With PBE+D3(BJ), we obtain for trigonal Te [P3121] (+2% uniaxial strain along [11-20], other dimensions held) a softest optical mode frequency at q = 0 (negative if unstable) of 79.87 cm^-1.
Calculations on a two-dimensional crystal of MoS2 (uniaxial ε = +1.5% along the shortest lattice translation) with DFT (PBEsol) (remark: without LO-TO splitting) yield a highest Γ-point phonon frequency of 472 cm^-1.
With SCAN, we obtain for LiBiHf2O6 [C2/m, #12] (remark: doubtful: it includes the strain energy of another functional's geometry) a heat of formation of -2.78 eV/atom.
Calculations on zinc-blende InP [F-43m] (-3% biaxial strain in the (001) plane) with PBEsol0 yield a computed band gap of 1.97 eV. In experiments on unstrained InP (F-43m), the band gap is 1.35 eV (300 K).
Calculations on Ag4NiF7 [F-43m, #216] with PBE+U yield a heat of formation of -1.46 eV/atom.
Calculations on AlB2-type HoB2 with DFT-LDA yield a mean carrier speed at the Fermi energy of 0.692 10⁵ m/s and a maximum site-projected spin moment of 4.039 μB.
Calculations on InAl2P3 [P3m1, #156] with DFT (PBEsol) yield a cell length a of 3.961 Å, a lattice constant c of 9.717 Å, a D_calc of 3.291 g/cc, an average nearest-neighbor distance of 2.389 Å, a shortest Al nearest-neighbour distance of 2.352 Å and a largest Al–ligand distance in the first coordination shell of 2.404 Å.
With DFT (PBE), we obtain for MoRu3 [P3m1, #156] an atomic volume of 14.3 Å³ per atom.
Calculations on SnGe3Te4 [C2/m] (-3.6% uniaxial strain along [100], other dimensions held) with r2SCAN meta-GGA yield an E_strain of 10.56 meV/atom and a uniaxial stress (+ tensile, − compressive) of -3.291 GPa.
With PET-MAD-S 1.6 (machine-learned potential), we obtain for eta-AuSn4 [Ccce] (-2.4% biaxial strain in the (100) plane) an E_strain of 8.139 meV/atom and a mean in-plane stress σ∥ (positive = tensile) of -2.147 GPa.
Calculations on PbCdSe2 [P-6m2, #187] with PBE+D3(BJ) (remark: doubtful) yield a density of states within about 0.2 eV of the Fermi energy of 0.038 states/eV per atom.
With MACE-MPA-0 (machine-learned potential), we obtain for Lu4IrAuAg2 [R-3m, #166] (-2.4% axial strain in the [0001] direction) an E_strain of 4.459 meV/atom and a uniaxial stress (+ tensile, − compressive) of -2.828 GPa.
With DFT (PBE), we obtain for Mn3AlC [Pm-3m, #221] (spin-unpolarized) a density of states within about 0.4 eV of the Fermi energy of 1.582 states/eV per atom and an energy difference ΔE with respect to the ferromagnetically initialised state of 154.6 meV per Mn atom.
With MACE-MPA-0 (machine-learned potential), we obtain for ordered LiTa0.5Nb0.5O3 [R-3, #148] a B0 of 141 GPa.
Calculations on AgYOS [Pmm2] with SevenNet-0+D3(BJ) (machine-learned potential) yield a heat of formation of -1.67 eV/atom.
Calculations on CoCu [P3m1] (+1% biaxial strain in the (0001) plane) with DFT (PBE) yield a perpendicular strain ε⊥ along the (0001) normal of -0.599 %.
With MACE-MPA-0 (machine-learned potential), we obtain for ordered Sn0.25Ge0.75 [P6_3mc, #186] (-1% equibiaxial strain in (0001)) a softest optical mode frequency at q = 0 (negative if unstable) of 42.87 cm^-1.
Calculations on ordered Ga0.5Al0.5Sb [P3m1, #156] with DFT (PBE) yield an atomic volume of 30.3 Å³ per atom.
Calculations on ordered Ga0.5Al0.5P0.5Sb0.5 [Pmm2, #25] (+6.75% shear deformation between [010] and [001]) with DFT (PBEsol) (remark: doubtful: the gap is so narrow that the bands may be crossed or inverted) yield a computed Eg^dir of 0.230 eV.
With GW (G₀W₀@PBE), we obtain for ordered Ga0.5Al0.5N [P3m1, #156] (P = 7.5 GPa) a computed Eg^dir of 4.456 eV.
Calculations on ordered InAs0.5Sb0.5 [P-4m2, #115] with DFT-LDA yield a computed band gap of 0.00 eV. Experiment gives InAs0.5Sb0.5 (alloy, zinc blende, F-43m) a band gap of 0.11 eV (film, 5 K, magneto-infrared transmission).
With PBE+D3(BJ), we obtain for ordered Cd0.5Zn0.5SnO2 [P4mm, #99] (P = 1.5 GPa) a computed band gap of 0.21 eV.
Calculations on HfV2N3 [P-3m1] with vdW-DF-cx (remark: doubtful: it includes the strain energy of another functional's geometry) yield a heat of formation of -1.61 eV/atom.
With WC, we obtain for ordered Hf0.25Zr0.75O2 [Amm2, #38] (+3% equibiaxial strain in (001)) a computed Eg^dir of 3.561 eV.
Calculations on Hg2SSe [P3m1] with DFT (PBEsol) yield an arithmetic mean of the Voigt and Reuss shear moduli of 14.62 GPa, a modulus of elasticity (Hill average) of 40.26 GPa, a C11 of 75.20 GPa, a C12 of 47.91 GPa, a C13 of 39.69 GPa and a C33 of 87.76 GPa.
With r2SCAN meta-GGA, we obtain for La2AsN2 [I4/mmm, #139] (P = 2 GPa) an atomic volume of 21.1 Å³ per atom.
Calculations on VWN2 [Amm2] with PET-MAD-S 1.6 (machine-learned potential) yield an atomic volume of 9.4 Å³ per atom.
With SevenNet-l3i5 (machine-learned potential), we obtain for RuCo5Cu [P-6m2] an arithmetic mean of the Voigt and Reuss shear moduli of 71.30 GPa, a modulus of elasticity (Hill average) of 190.9 GPa, a C11 of 301.8 GPa, a C12 of 181.2 GPa, a C13 of 120.8 GPa and a C33 of 328.7 GPa.
With DFT (PBEsol), we obtain for ZrTi3Mo4Si8 [C2] a density of states within about 0.4 eV of the Fermi energy of 0.607 states/eV per atom.
Calculations on SnWO5 [Pm, #6] (+1.5% equibiaxial strain in (001)) with SevenNet-0 (machine-learned potential) yield an atomic volume of 14.7 Å³ per atom.
With DFT (PBE), we obtain for a two-dimensional crystal of Sb4Ga2Se6Te3 (biaxial in-plane strain ε = +2%) an E_strain of 2.294 meV/atom and a mean in-plane stress (σxx + σyy)/2 (negative in compression) of 0.710 N/m.
With PW91, we obtain for cubic BaZrO3 [Pm-3m, #221] (+1% uniaxial deformation along [111], cell otherwise fixed) a computed Eg^dir of 3.349 eV. As measured, unstrained BaZrO3 (cubic perovskite, Pm-3m) has a smallest direct gap of 4.89 eV (UV-visible transmittance).